Calculated properties

| formula | symmetry | case | method | volume [Å³/atom] | lab value |
|---|---|---|---|---|---|
| zinc-blende beryllium telluride | - | at 6 GPa | PET-OMat-S (machine-learned potential) | 20.8 | - |
| gamma-titanium aluminide | - | (001)-plane biaxial strain: +1.5% | PET-MAD-S 1.6 (machine-learned potential) | 16.3 | - |
| PbF2 | Fm-3m | - | DFT-PBE | 18.0 | volume 17.38 Å³/atom (diffraction) |
| zinc telluride (ZnTe) | F$\bar{4}$3m | - | DFT-r2SCAN | 28.2 | volume 28.08 Å³/atom (diffraction) |
| tetragonal lead titanium oxide | - | (001)-plane biaxial strain: -2% | SevenNet-l3i5+D3(BJ) (machine-learned potential) | 13.4 | unstrained PbTiO3 (P4mm): volume 12.68 Å³/atom (298 K, diffraction) |
| GeO$_{4}$Sn | I4$_{1}$md | - | DFT-PBEsol | 10.8 | - |
| COTi$_{2}$ | R$\bar{3}$m | - | DFT-r2SCAN | 10.0 | - |
| B3 aluminum antimonide | - | - | DFT-r2SCAN | 29.6 | volume 28.86 Å³/atom (diffraction) |